First-principles data

As$_{2}$Se$_{2}$S(100) surface [C2/m]; r2SCAN+rVV10; ionization energy: 5.41 eV
Na$_{2}$BaMg(PO$_{4}$)$_{2}$(01-12) surface [P-3]; DFT-r2SCAN; ionization energy: 6.20 eV
KScO$_{2}$(10-14) surface [R-3m]; DFT-r2SCAN; ionization energy: 4.13 eV
Ga4GeSb2Se [I-42m], (102) surface; DFT-r2SCAN; ionization energy: 4.91 eV
B5H9 [I4mm], (110) surface; DFT-r2SCAN; ionization energy: 7.44 eV
K2NaAlP2 [Ibam], (010) surface; DFT-r2SCAN; ionization energy: 1.88 eV
CuHg$_{2}$AlS$_{4}$(001) surface [I-42m]; DFT-r2SCAN; ionization energy: 5.12 eV
MnSb$_{2}$F$_{12}$(001) surface [P-1]; r2SCAN+rVV10; ionization energy: 8.41 eV
lithium niobite (LiNbO$_{2}$), (0001) surface plane; r2SCAN+rVV10; ionization energy: 1.50 eV
2H-MoS2 [P63/mmc], (0001) surface; r2SCAN+rVV10; ionization energy: 5.70 eV; vs observed: MoS2 (2H monolayer, P63/mmc): ionisation energy 6.02 eV (monolayer, UPS)
zinc-blende CdSe [F-43m], (110) surface; r2SCAN+rVV10; ionization energy: 5.97 eV; vs observed: CdSe (wurtzite, P63mc): ionisation energy 6.62 eV ((110) face, photothreshold)
CdSiP$_{2}$ chalcopyrite(110) surface; r2SCAN+rVV10; ionization energy: 5.75 eV
Ca2GaGeN [P21/m], (001) surface; DFT-r2SCAN; ionization energy: 2.49 eV
cubic antiperovskite Sr$_{3}$PN(110) surface; r2SCAN+rVV10; ionization energy: 1.77 eV
GeI$_{2}$Br$_{2}$(001) surface [C2/c]; r2SCAN+rVV10; ionization energy: 6.77 eV
rocksalt BaPo(100) surface; DFT-r2SCAN; ionization energy: 4.38 eV